At the DFT (PBE) level, Co (cobalt metal) (space group Fm-3m) shows a cell volume per atom of 10.9 Å³/atom. Experimentally, it has a volume of 11.13 Å³/atom (291 K, diffraction). At the PET-OMat-S (machine-learned potential) level, ordered Na0.5Li0.5Ta0.5Nb0.5S3 (space group R3) shows a cell volume per atom of 21.7 Å³/atom. According to SevenNet-0 (machine-learned potential), In3PAs2 (space group C222_1) has a cell volume per atom of 28.3 Å³/atom. At the DFT (PBE) level, SnSi4C5 (space group Cm) shows a cell volume per atom of 11.6 Å³/atom. According to DFT (PBE), the Pt-Cu-Sn compound PtCuSn2 (space group Pnnm) has a cell volume per atom of 20.0 Å³/atom. According to PBE+D3(BJ), BiAsSeTe2 (space group R3m) has a cell volume per atom of 28.2 Å³/atom. According to SevenNet-l3i5 (machine-learned potential), ordered RuGe0.5Si0.5 (space group P2_1) has a cell volume per atom of 14.1 Å³/atom. According to r2SCAN meta-GGA, Si2GeO6 (space group C222) has a cell volume per atom of 14.5 Å³/atom. According to DFT (PBE), ordered ZrSn0.5Ge0.5O4 (space group I-42m) has a cell volume per atom of 11.3 Å³/atom. According to DFT-LDA, MgO (space group Fm-3m) has a cell volume per atom of 9.2 Å³/atom. Measurements on MgO (Fm-3m) find a volume of 9.34 Å³/atom (diffraction). According to MACE-MPA-0 (machine-learned potential), In2PAs (space group I-42d) has a cell volume per atom of 28.0 Å³/atom. At the rev-vdW-DF2 level, ordered ZrS0.5Se1.5 (space group Cm) shows a cell volume per atom of 24.5 Å³/atom.